Ga4Al5Sb9 (P3m1) by HSE06 with spin-orbit coupling → theoretical band gap 0.90 eV
tetragonal Rb3Sr5Ru4MoRe3O32 (P-4) by HSE06 → theoretical band gap 2.26 eV
monoclinic CsNaGeSi5As6 (P21/m) by G0W0 with spin-orbit coupling → theoretical band gap 2.20 eV
rhombohedral CaMgO2 (R-3m) by HSE06 → theoretical band gap 6.09 eV
triclinic Ca3V2H4Si2O8 (P-1) by HSE06 → theoretical band gap 3.29 eV
triclinic Ni11Fe2O14 (P-1) by HSE06 → theoretical band gap 3.32 eV
cubic Ag24(NO4)(AsO4)7 (I23) by HSE06 → theoretical band gap 1.30 eV
tetragonal CsSi2P3 (P-4m2) by r²SCAN+rVV10 → theoretical band gap 0.88 eV
rhombohedral SnNb6S14 (R3) by HSE06 → theoretical band gap 0.17 eV
trigonal Ag14CuIn6Ga7O28 (P-3) by r²SCANh → theoretical band gap 1.26 eV
La3YSe6 (Ia-3) by HSE06 → theoretical band gap 2.76 eV
tetragonal K2Zn13Se14 (P-4m2) by HSE06 → theoretical band gap 2.24 eV
monoclinic Ba3IrO6 (C2/m) by HSE06 → theoretical band gap 1.95 eV
monoclinic MgTi2O2(PO4)2 (P21/c) by HSE06 → theoretical band gap 5.08 eV; vs observed: band gap 3.37 eV (powder, diffuse reflectance)
SnSiO4 (Cmcm) by PBEsol → theoretical band gap 1.76 eV
tetragonal GaTaO4 (I41md) by an optimally tuned hybrid with spin-orbit coupling → theoretical band gap 4.59 eV; vs observed: GaTaO4 (P2/c): band gap 4.61 eV (powder, diffuse reflectance)
SrCaTeSe (R3m) by r²SCAN+rVV10 → theoretical band gap 2.00 eV
monoclinic W2O5 (C2/c) by r²SCAN+U → theoretical band gap 0.66 eV
rhombohedral Zr3TiSn4O12 (R-3) by r²SCAN → theoretical band gap 1.86 eV
orthorhombic Cs5LaBi4Te10 (Cmcm) by HSE06 → theoretical band gap 1.87 eV
tetragonal NaLiWO4 (P4122) by DD-r²SCANH with spin-orbit coupling → theoretical band gap 8.51 eV
monoclinic Ni7Pd2B8 (C2/m) by r²SCAN → theoretical band gap 0.00 eV
trigonal Nd2SmPa3O12 (P-3m1) by r²SCAN (remark: 4f levels left out) → theoretical band gap 3.69 eV
orthorhombic Ti3Sn9O16 (C222) by HSE06 → theoretical band gap 2.07 eV
tetragonal Sc5Ir4Si10 (P4/mbm) by r²SCAN → theoretical band gap 0.00 eV; vs observed: band gap 0 eV (a metal, no gap)
rhombohedral LiFeSiO4 (R3) by r²SCAN+U → theoretical band gap 3.37 eV
NiAs-type MgTe (P63/mmc) by evGW0 → theoretical band gap 2.15 eV; vs observed: MgTe (F-43m): band gap 3.6 eV
OsW17S36 (Amm2) by vdW-DF3-opt2 → theoretical band gap 0.00 eV
In14CrGe6S28 (P1) by r²SCANh → theoretical band gap 1.39 eV
MgIn2GeSb4 (I-42m) by r²SCAN+rVV10 → theoretical band gap 0.46 eV
trigonal RbKHf6Ti9C12O6 (P312) by PBEsol → theoretical band gap 0.00 eV
monoclinic Ca3LaHf4O12 (Pm) by r²SCAN → theoretical band gap 0.00 eV